Simulation summary

According to r²SCAN, BaSi7P10 (P1) has a bulk modulus of 59 GPa. According to r²SCAN, Co5SiB2 (I4/mcm) has a bulk modulus of 247 GPa. According to r²SCAN, MnGaSi (I4/mmm) has a bulk modulus of 153 GPa. At the r²SCAN level, Mg2ZnO3 (Immm) shows a bulk modulus of 175 GPa. At the r²SCAN+U level, Na4Ni5O10 (P-1) shows a bulk modulus of 122 GPa. When YBO3 (monoclinic pseudo-vaterite, C2/c) is measured, the bulk modulus is 164 GPa (high-pressure powder XRD). According to r²SCAN, YBO3 (Cmcm) has a bulk modulus of 176 GPa. According to r²SCAN, NaCo2S4 (Pm) has a bulk modulus of 53 GPa. At the r²SCAN+U level, CuMgP2O7 (P-1) shows a bulk modulus of 124 GPa. According to r²SCAN+U, V3O6(AsO4) (P-4m2) has a bulk modulus of 54 GPa. According to PBEsol, TiS (P63/mmc) has a bulk modulus of 155 GPa. At the r²SCAN level, Si2ON2 (Cmc21) shows a bulk modulus of 136 GPa. According to r²SCAN, Mg3HgTe4 (I-42m) has a bulk modulus of 38 GPa. As measured, CuAlO2 (R-3m) has a bulk modulus of 200 GPa (high-pressure X-ray diffraction). According to r²SCAN, 2H-CuAlO2 has a bulk modulus of 188 GPa. At the r²SCAN level, Hf4C3Sb (P63/mmc) shows a bulk modulus of 189 GPa. At the r²SCAN level, LiYRuH6 (F-43m) shows a bulk modulus of 74 GPa. According to r²SCAN+U, elpasolite Rb2NaCrF6 has a bulk modulus of 49 GPa.